Calculated properties

Within a hybrid's calculation of manganese's light (HSE06 ΔSCF on r²SCAN+U's structure, scaled to measurement), Cd3Al2Ge3O12 (Ia-3d) is found to have an emission energy Eem of Mn²⁺ of 2.21 eV.

Sr₂La₂Mg₂TaSbO₁₂ (No. 1) was studied in a hybrid's calculation of manganese's light (HSE06 ΔSCF on r²SCAN+U's structure, scaled to measurement), where its emission energy Eem of Mn²⁺ equals 1.47 eV.

Within a hybrid's calculation of manganese's light (HSE06 ΔSCF on r²SCAN+U's structure, scaled to measurement), AgMgPS4 (Pna21) (remark: relaxed in a mixed state, so perhaps too high) is found to have an emission energy Eem of Mn²⁺ of 1.4 eV.

zinc tetrafluoroberyllate (No. 62) was studied in a hybrid's calculation of manganese's light (HSE06 ΔSCF on r²SCAN+U's structure, scaled to measurement), where its emission energy Eem of Mn²⁺ equals 2.06 eV.

calcium metaborate (No. 60) was studied in a hybrid's calculation of manganese's light (HSE06 ΔSCF on r²SCAN+U's structure, scaled to measurement), where its emission energy Eem of Mn²⁺ equals 2.32 eV.

Tl₂SrCdF₆ (No. 51) was studied in a hybrid's calculation of manganese's light (HSE06 ΔSCF on r²SCAN+U's structure, scaled to measurement), where its emission energy Eem of Mn²⁺ equals 2.16 eV.

Within a hybrid's calculation of manganese's light (HSE06 ΔSCF on r²SCAN+U's structure, scaled to measurement), Sr2CdWO6 (P21/c) is found to have an emission energy Eem of Mn²⁺ of 1.9 eV.

Within a hybrid's calculation of manganese's light (HSE06 ΔSCF on r²SCAN+U's structure, scaled to measurement), TlMgF3 (P63/mmc) is found to have an emission energy Eem of Mn²⁺ of 2.23 eV.